Measurements on Sb2Se3 (Pnma) find a volume of 26.92 Å³/atom (diffraction).
Q: What does GGA-PBE give for orthorhombic diantimony triselenide?
A: The average volume per atom is 29.9 Å^3/atom.

When NiCO3 (R-3c) is measured, the volume is 9.05 Å³/atom (diffraction).
Task: estimate the PET-OMATPES (a learned potential that was trained on r2SCAN), at its own relaxed structure and not DFT's result for gaspéite (nickelous carbonate).
Answer: average volume per atom 8.9 Å^3/atom

Measurements on AlMnCu2 (Fm-3m) find a volume of 13.17 Å³/atom (diffraction).
Task: estimate the r2SCAN+rVV10 result for AlMnCu₂ Heusler alloy.
Answer: average volume per atom 12.8 Å^3/atom

As measured, CaNb2O6 (Pbcn) has a volume of 12.41 Å³/atom (diffraction).
Q: What does rev-vdW-DF2 give for columbite calcium metaniobate?
A: The average volume per atom is 12.6 Å^3/atom.